crystal, space group, system, theory, remark, formation energy [eV/atom], observed
Cd2SSe, Cm, "Cm ordering, 44% unlike pairs", revPBE, doubtful: it includes the strain energy of another functional's geometry, -0.61, -
Au5HI4, I4/mmm, -, r2SCAN+D3(BJ), -, 0.00, -
TiWCr2C2, P4mm, -, GGA-PBEsol, -, -0.34, -
Ba2TiNbS6, P-3m1, -, DFT-LDA, -, -1.76, -
MgZn2O3, P3m1, -, GGA-PBEsol, -, -1.89, -
NaLiTaNbO6, R3, -, SevenNet-l3i5 (machine-learned potential), -, -2.55, -
BaSnTi2O6, P4/mmm, -, SevenNet-0 (machine-learned potential), -, -2.68, -
paraelectric LiNbO3, -, -, MACE-MPA-0+D3(BJ) (machine-learned potential), -, -2.64, "LiNbO3 (rhombohedral, R3c): formation enthalpy = -1342 kJ/mol (powder, 298 K, oxide melt solution calorimetry with thermochemical cycle)"
NiAs-type VS, P63/mmc, -, SCAN, -, -0.98, "formation enthalpy = -188 kJ/mol (B8, 298 K)"
PbGe2, P-6m2, -, GGA-PBE, -, 0.22, -
SbGaSe2Te, P3m1, -, r2SCAN+D3(BJ), -, -0.29, -
AlBN2, P-3m1, -, rev-vdW-DF2, -, -0.51, -
GaBNP, Pmn21, -, PET-MAD-S 1.6 (machine-learned potential), -, -0.51, -
NiCu, Cmmm, -, WC, -, 0.06, -
ScAs, P63/mmc, started as NiAs type, GGA-PBEsol, -, -1.33, "ScAs (NaCl type, Fm-3m): formation enthalpy = -272.7 kJ/mol (298 K)"
Co4NiSi10, R-3m, -, r²SCAN, -, -0.42, -
Li4NiTeO6, C2, -, PBE+U, -, -2.01, -
BaPbTi2O6, Pmm2, -, GGA-PBE, -, -2.72, -
InGaSe2, R3m, -, LAK, doubtful: it includes the strain energy of another functional's geometry, -0.67, -
Nd3MnGaS7, P63, -, GGA-PBE, -, -1.84, -
paraelectric RbH2PO4, I-42d, -, GGA-PBE, -, -1.82, formation enthalpy = -1562.9 kJ/mol (298 K)
AuGa, P3m1, -, revTPSS, doubtful: it includes the strain energy of another functional's geometry, -0.05, -
3C-SiC, F-43m, -, DFT-LDA, -, -0.26, "formation enthalpy = -65.3 kJ/mol (cubic, beta, 298.15 K)"
elpasolite Cs2LiLaCl6, -, -, DFT-LDA, -, -2.35, -
Zn2SSe, P3m1, -, GGA-PBEsol, -, -0.73, -
In2GaAl2P5, Cm, -, GGA-PBE, -, -0.41, -
ScAlN2, P3m1, -, PW91, doubtful: it includes the strain energy of another functional's geometry, -1.52, -
Ta6Co7, R-3m, -, MACE-MPA-0 (machine-learned potential), -, -0.24, -
Ba2InNbO6, Amm2, -, AM05, doubtful: it includes the strain energy of another functional's geometry, -2.73, -
Mg6ZnS7, R-3m, -, PBEsol+D3(BJ), doubtful: it includes the strain energy of another functional's geometry, -1.47, -
MnLi2Sn, Fm-3m, -, DFT-LDA, -, 0.07, -
Ni4GeSi3, Pm, -, GGA-PBE, -, -0.44, -